First-principles data

DFT (PBEsol) predicts that breithauptite (nickel antimonide) has a bulk modulus of 129 GPa.
PET-MAD-S 1.6 (machine-learned potential) gives tetragonal TiZrC2 (I41/amd, tetragonal) a bulk modulus of 216 GPa.
PET-MAD-S 1.6 (machine-learned potential) predicts that Lu (P63/mmc) has a bulk modulus of 42 GPa. When it is measured, the bulk modulus is 50 GPa.
DFT (PBEsol) predicts that trigonal SrGaSnH (P3m1, trigonal) has a bulk modulus of 44 GPa.
PET-OMAD-S (machine-learned potential) gives rock-salt PbSe (Fm-3m) (at 6 GPa) a bulk modulus of 77 GPa. Experiment gives PbSe (Fm-3m) at ambient pressure a bulk modulus of 50 GPa.
DFT (PBEsol) gives cubic Cs3RbF4 (Pm-3m, cubic) a bulk modulus of 26 GPa.
MACE-MPA-0 (machine-learned potential) gives rhombohedral NaNGeO (R3m, rhombohedral) a bulk modulus of 20 GPa.
DFT (PBEsol) predicts that tetragonal Ba2TeS (P4/mmm, tetragonal) has a bulk modulus of 37 GPa.
DFT (PBEsol) gives rhombohedral germanium telluride a bulk modulus of 44 GPa. Experiment gives it a bulk modulus of 49.9 GPa.
PET-OMAD-S (machine-learned potential) predicts that AlB2-type zirconium diboride (P6/mmm, hexagonal) (at p = 2.5 GPa) has a bulk modulus of 227 GPa. In the lab, ZrB2 (P6/mmm) at ambient pressure shows a bulk modulus of 240.1 GPa (single crystal, 300 K, rectangular parallelepiped resonance).
DFT (LDA) gives Y3PbS4 (Pm-3m) a bulk modulus of 95 GPa.
DFT (PBEsol) predicts that AlB2-type titanium diboride has a bulk modulus of 266 GPa. As measured, TiB2 (P6/mmm) has a bulk modulus of 251 GPa (298 K, adiabatic).
DFT (PBEsol) gives tetragonal Pt3Al (I4/mcm, tetragonal) a bulk modulus of 250 GPa.
PET-OMAD-S (machine-learned potential) predicts that rock-salt zinc oxide (at p = 12 GPa) has a bulk modulus of 240 GPa. Experiment gives ZnO (Fm-3m) at ambient pressure a bulk modulus of 191 GPa (powder, 300 K, X-ray P-V-T Birch-Murnaghan fit).
DFT (PBEsol) gives hexagonal BeZnS2 (P63mc, hexagonal) a bulk modulus of 86 GPa.
DFT (PBEsol) gives tetragonal CaAg (P4/mmm, tetragonal) a bulk modulus of 43 GPa.
DFT (PBEsol) predicts that orthorhombic LiZn (Pmma, orthorhombic) has a bulk modulus of 43 GPa.
DFT (PBEsol) predicts that zinc-blende aluminum arsenide (at p = 4 GPa) has a bulk modulus of 88 GPa. As measured, AlAs (zincblende, F-43m) at ambient pressure has a bulk modulus of 77 GPa.
DFT (LDA) predicts that rhombohedral AlH3 (aluminum hydride) (R-3c, rhombohedral) (at p = 4.5 GPa) has a bulk modulus of 63 GPa. Experiment gives AlH3 (R-3c) at ambient pressure a bulk modulus of 40 GPa.
PET-OMAD-S (machine-learned potential) gives tetragonal In2PN (P-4m2, tetragonal) a bulk modulus of 91 GPa.
PET-OMAD-S (machine-learned potential) predicts that CdHgS2 (P-4m2) has a bulk modulus of 59 GPa.
DFT (PBEsol) predicts that tetragonal GeSi3 (P-4m2, tetragonal) has a bulk modulus of 88 GPa.
DFT (PBEsol) gives tetragonal TiVB2 (P4/mmm, tetragonal) a bulk modulus of 214 GPa.
MACE-MPA-0 (machine-learned potential) gives trigonal In2AlP2As (P3m1, trigonal) a bulk modulus of 68 GPa.